Simulation summary

MgCuZn₂O₄ (space group I4̄2m, No. 121) by PBEsol+DMFT → largest long-lived d-shell local moment in the paramagnetic state 0.946 μ_B, maximum equal-time d-shell moment 0.977 μ_B
Al$_{2}$Ga$_{3}$InCo$_{6}$ (space group Cm) by PBEsol+DMFT → largest long-lived d-shell local moment in the paramagnetic state 0.229 μ_B, maximum equal-time d-shell moment 1.366 μ_B, quasiparticle mass enhancement 1/Z 1.498
Ir3CuAl3 (space group R3m), on the lattice of Ni3CuAl3 by r²SCAN → density of electronic states g(E) within roughly 0.2 eV on either side of the Fermi level 0.529 states/eV per atom
AgGdSe$_{2}$ (space group I4$_{1}$md), at a pressure of 6 GPa by HSE06 → maximum site-projected spin moment 6.859 μ_B
NiPt (space group P2/m) by vdW-DF2 → magnetic moment per atom 0.44 μB/atom; vs observed: Ni0.5Pt0.5 (alloy, Fm-3m): saturation moment per atom = 0.22 μB (average moment per atom)
TmAgS$_{2}$ (space group R-3m) by PBEsol → volume per atom 19.7 Å3/atom
Ba2HfSe4 (space group I4/mmm) by r²SCAN → volume per atom 31.1 Å3/atom
PtPd3Ni4 (space group I4/mmm) by r²SCAN (remark: doubtful: the result may have an error that comes from the set-up or the analysis) → lowest optical phonon frequency at Γ (imaginary shown as negative) -218.8 cm-1